* (110) ZnLiP surface (space group F-43m), 14.2 Å thin film: PBE0@PBE calculated E_gap 2.5 eV; vs experiment: bulk ZnLiP (F-43m): band gap 2.04 eV (optical measurement at room temperature)
* WHfO4, (010) film, t_film ≈ 10 Å, surface ∥ parent {110}_tet: r2SCAN calculated E_gap 0.0 eV
* (010) AlYGe surface (space group Cmcm), 10.3 Å thin film: PBE calculated E_gap 0.0 eV
* Sn2SSe (space group Amm2): HSE06@PBE (remark: doubtful: the k-points may have missed a band edge, or a crossing of bands) calculated E_gap 0.7 eV
* BN (space group P-6m2): HSE06 calculated E_gap 5.6 eV; vs experiment: optical gap 6.04 eV (deep-UV cryogenic micro-photoluminescence of the exciton)
* (010) VTaO5 surface (space group P2_1/m), 9.4 Å thin film: HSE06 calculated E_gap 2.6 eV
* Ge2Sb2S5 (space group P-3m1), sheet, N = 2 layers: rev-vdW-DF2 calculated E_gap 0.5 eV
* RuIrSi2 (space group P4/mmm): PBEsol calculated E_gap 0.0 eV
* (11-20) Ge2STe surface (space group R3m), 6.0 Å thin film: HSE06@PBE calculated E_gap 1.0 eV
* Ru3NiGeSi (space group Pmn2_1): PBE calculated E_gap 0.0 eV
* (100) ferroelectric orthorhombic ZrO2 surface, 5.3 Å thin film: r2SCAN0 calculated E_gap 6.4 eV; vs experiment: bulk ZrO2 (phase not stated): band gap 5.8 eV
* h-MgO (space group P63/mmc), (10-10) surface, 9.1 Å film: HSE06 calculated E_gap 4.5 eV; vs experiment: bulk MgO (rock-salt, Fm-3m): band gap 7.8 eV (approximate)